Computed values

formula	space group	system	theory	remark	result	observed
hexagonal MnAs	-	-	MS2	-	local spin moment on Mn 3.25 μB; local spin moment on As 0.14 μB	ordered moment = 3.5 μB (NiAs type, powder, for Mn, 130 K, magnetic form factor extrapolated to zero scattering vector, neutron diffraction), ordered moment = 0.23 μB (NiAs type, for As, antiparallel to Mn moment, ferromagnetic state, neutron diffraction)
NiMn	P4/mmm, tetragonal	-	BEEF-vdW	-	local spin moment on Mn 3.31 μB; local spin moment on Ni 0.00 μB	NiMn (CuAu type, P4/mmm): ordered moment = 3.8 μB (for Mn, 0 K)
MnYO3	P63cm, hexagonal	-	PBEsol	-	local spin moment on Mn 3.00 μB	ordered moment = 2.9 μB (hexagonal, for Mn, 30 K, neutron powder diffraction)
2-MnP4	P-1, triclinic	-	HSEsol	-	local spin moment on Mn 0.00 μB	-
MnBr2	P-3m1	-	rev-vdW-DF2	-	local spin moment on Mn 4.37 μB	ordered moment = 5 μB (CdI2 type, for Mn)
braunite Mn7SiO12	-	-	rVV10	-	local spin moment on Mn 3.91 μB	-
MnPSe3	R-3, rhombohedral	-	r2SCANh	-	local spin moment on Mn 4.49 μB	ordered moment = 4.74 μB (for Mn, 4.2 K, neutron powder diffraction)
Mn2BaSb2	I4/mmm, tetragonal	-	LAK	-	local spin moment on Mn 4.27 μB	ordered moment = 3.83 μB (tetragonal ThCr2Si2-type, single crystal, for Mn, 6 K, single-crystal neutron diffraction)
tetragonal Mn2B	I4/mcm	-	r2SCAN	-	local spin moment on Mn 2.64 μB	-
Nowotny chimney-ladder Mn15Si26	-	-	PBE	-	local spin moment on Mn 0.11 μB	-
α-Mn3O4	-	-	r2SCAN	-	local spin moment on Mn 3.91 μB	ordered moment = 3.17 μB (hausmannite, for Mn, 29 K, octahedral B' site)
Heusler SnMnPd2	-	-	OFR2	-	local spin moment on Mn 3.99 μB	ordered moment = 4.2 μB (for Mn)
Al2Mn3Si3O12 garnet	-	-	PBE+D3	D3 may have made this false	local spin moment on Mn 4.24 μB	-
hauerite (MnS2)	-	-	rev-vdW-DF2	-	local spin moment on Mn 1.05 μB	ordered moment = 5 μB (pyrite, for Mn)
Mo3Mn2O8	P63mc, hexagonal	based on the r²SCAN + U crystal structure	PBEsol with its own U and V	-	local spin moment on Mn 4.20 μB	ordered moment = 4.3 μB (for Mn, 4.2 K, neutron powder diffraction)
rock-salt MnO	Fm-3m	-	HSE06	-	local spin moment on Mn 4.25 μB	ordered moment = 4.79 μB (for Mn)
MnCsBr3	P63/mmc, hexagonal	-	r2SCAN+rVV10	-	local spin moment on Mn 4.46 μB	ordered moment = 3.5 μB (CsNiCl3 type, for Mn, 4.5 K)
cubic MnKCs2F6	-	-	r2SCAN0	-	local spin moment on Mn 3.32 μB	-
MnAl2O4 spinel	Fd-3m	-	LDA	-	local spin moment on Mn 3.73 μB	ordered moment = 3.3 μB (spinel, for Mn, neutron diffraction)
rutile MnF2	P42/mnm	-	optB86b-vdW	-	local spin moment on Mn 4.14 μB	ordered moment = 5 μB (rutile, for Mn)
Mn2BaAs2	I4/mmm, tetragonal	-	PBEsol	-	local spin moment on Mn 3.08 μB	ordered moment = 3.9 μB (ThCr2Si2 type, for Mn)
hexagonal Mn5Si3	P63/mcm, hexagonal	-	HSE06+D3	-	local spin moment on Mn 3.54 μB	ordered moment = 2.3 μB (for Mn, the largest of the sites' moments)
chalcopyrite MnGeAs2	-	-	optB86b-vdW	-	local spin moment on Mn 3.67 μB	-
LuMnO3	P63cm	-	vdW-DF2	-	local spin moment on Mn 3.08 μB	ordered moment = 3.7 μB (hexagonal YMnO3 type, for Mn, neutron diffraction)